- hexagonal close-packed titanium: DFT (PBE) density of states within about 0.4 eV of the Fermi energy 1.256 states/eV per atom
- (110)-oriented CoPtAl2 surface (space group P4/mmm, no. 123), 6.4 Å slab: DFT (PBE) density of states within about 0.2 eV of the Fermi energy 0.480 states/eV per atom, spin polarization ratio near the Fermi energy -3.28 %, largest local magnetic moment (spin contribution) 0.380 μB
- Mg5ZnS6 (space group C2/m, no. 12), neutral Mg antisite on the S site (next to 6 Mg), 24-atom supercell: DFT (PBEsol) (remark: doubtful) calculated maximum bandgap in the neighbourhood of the Fermi energy 1.005 eV
- (110)-oriented CuAu-type PtNi surface, 9.5 Å slab: DFT (PBEsol) mean nearest-neighbor separation 2.562 Å, geometric slab thickness excluding atomic radii 7.526 Å, separation of the closest pair of atoms 2.536 Å
- AgGaOS (space group Pmm2, no. 25): vdW-DF-cx incompressibility 87 GPa
- silicon (Si), (001) surface, 5.4 Å thick hydrogen-passivated film: HSE06@PBE calculated minimum vertical band gap 2.739 eV; vs lab value: bulk Si (Fd-3m): smallest direct gap 3.4 eV (298 K, at Γ)
- L12 Pd3Au: DFT (PBE) density 13.38 g/cm³, mean nearest-neighbor separation 2.829 Å, cell parameter a 4.001 Å, Pd–neighbour distance averaged over the 12 closest atoms 2.829 Å, Au–neighbour distance averaged over the 12 closest atoms 2.829 Å
- rock-salt HfN (space group Fm-3m), (001) surface, 6.7 Å film: DFT (PBE) vacuum work function 2.17 eV; vs lab value: HfN (Fm-3m): work function 3.7 eV
- (11-20)-oriented ordered MnSe0.5Te0.5 surface (space group R3m, no. 160), 4.2 Å slab: DFT (PBEsol) (remark: not the ground state) surface energy per unit area 0.37 J/m^2
- (100)-oriented Hg2MgS2Se surface (space group I-4m2, no. 119), 4.2 Å slab: DFT (PBEsol) ionisation energy 5.61 eV
- ordered Mg0.5Zn0.5Sn2O5 (space group Amm2, no. 38), In substitutional on Sn (site 1 of 2), 1 of 12 replaced: DFT (r2SCAN) largest local magnetic moment (spin contribution) 0.142 μB
- Ga2AlAs3 (space group Imm2, no. 44): DFT (PBEsol) formation energy -0.35 eV atom⁻¹
- (001)-oriented Ta4InTe4Se4 surface (space group F-43m, no. 216), 16.8 Å slab: DFT (PBE) density of states within about 0.2 eV of the Fermi energy 0.464 states/eV per atom
- B6P5As (space group Cm, no. 8), Si substitutional on P (site 5 of 5), doped with 10% silicon: DFT (r2SCAN) cell parameter a 10.77 Å, unit-cell parameter b 3.237 Å, c lattice constant 9.172 Å, mean distance between the dopant and its 4 nearest neighbours 2.016 Å, relative change in volume per atom 0.642 %
- InGaO3 (space group R3c, no. 161): DFT (PBE) calculated Eg 1.76 eV; vs lab value: InGaO3 (β-Ga2O3 type, C2/m): band gap 3.3 eV (approximate)
- WGe2 (space group I4/mmm): DFT (PBEsol) cell parameter a 3.305 Å, c lattice constant 8.193 Å; vs lab value: a = 3.32, c = 8.192 Å (powder, diffraction)
- alpha-SnS (space group Pnma), (010) surface, 10.1 Å film: DFT (PBE) EA 4.18 eV; vs lab value: SnS (Pnma): electron affinity 3.65 eV (single crystal, 300 K, XPS and IPES)
- manganese disulfide (MnS2) (space group Pa-3, no. 205), (001) surface, 11.0 Å slab: MACE-MPA-0 (machine-learned potential) surface energy per unit area 0.77 J/m^2
- (10-10)-oriented wurtzite lithium chloride surface, 3.4 Å slab: MACE-MPA-0 (machine-learned potential) surface energy per unit area 0.16 J/m^2
- AlB2-type YB2 (space group P6/mmm), (11-20) surface, 11.5 Å film: DFT (PBEsol) mean nearest-neighbor separation 2.059 Å, geometric slab thickness excluding atomic radii 10.06 Å, separation of the closest pair of atoms 1.634 Å
- Mg3Sn (space group P63/mmc): DFT (LDA) frequency of the lowest Γ-point optical mode (negative values denote imaginary frequencies) 81.68 cm⁻¹
- bismuth oxyselenide (Bi2O2Se) (space group I4/mmm, no. 139), (101) surface, 3.7 Å slab: DFT (LDA) (remark: doubtful: it includes the strain energy of another functional's geometry) surface energy per unit area 0.50 J/m^2
- MnBi2Te4 (space group R-3m, no. 166): SCAN calculated Eg 0.22 eV; vs lab value: band gap 0.17 eV (single crystal, 30 K, infrared interband onset)
- ordered SnS0.5Se0.5 (space group Amm2, no. 38), 2D sheet, N = 3 layers: DFT (LDA) (remark: doubtful) ionisation energy 4.58 eV